First-principles data

GGA-PBE predicts that ζ′-Au₅Sn has a lattice constant a of 5.192 Å, a lattice constant c of 14.57 Å, a density of 16.16 g/cm³, a mean distance to the nearest neighbour of 2.948 Å, a shortest distance from Sn to its first shell of neighbours of 2.993 Å and a longest distance from Sn to its first shell of neighbours of 2.998 Å. Experiment gives it a = 5.092, c = 14.333 Å (diffraction) and a density of 17.08 g/cm³ (ζ', hcp).
GGA-PBE predicts that ZnSiP₂ (zinc silicon phosphide) (space group Fdd2) has a lattice constant a of 7.669 Å, a lattice constant b of 7.672 Å, a lattice constant c of 10.53 Å, a density of 3.331 g/cm³ and a mean distance to the nearest neighbour of 2.299 Å. When ZnSiP2 (I-42d) is measured, the density is 3.39 g/cm³ (X-ray).
GGA-PBEsol predicts that SrZrAs2 (space group R-3m) has a volume of 24.1 Å³/atom.
GGA-PBEsol predicts that CdCuS₂ (space group R3m) has a density of 4.856 g/cm³, a mean distance to the nearest neighbour of 2.338 Å, a lattice constant a of 3.831 Å, a lattice constant c of 38.76 Å and a mean distance from the Cu site to its 4 nearest neighbours of 2.282 Å.
GGA-PBEsol gives BaIrO₄Sr (space group I4mm) (remark: doubtful) a largest spin moment on one atom of 0.089 μB.
GGA-PBE predicts that Ir₂NiSi₄Ti (space group Pm) (+1.12% [100]/[010] shear strain) has a mean distance to the nearest neighbour of 2.354 Å, a shortest distance from Ir to its first shell of neighbours of 2.320 Å and a longest distance from Ir to its first shell of neighbours of 2.723 Å.
GGA-PBEsol predicts that Ca₃Sn₂Y₃ (space group Pmmm) has a volume of 28.4 Å³/atom.
MACE-MPA-0+D3(BJ) (machine-learned potential) gives Cd₂S₃Se₂Zn₃ (space group R3m) a volume of 23.1 Å³/atom.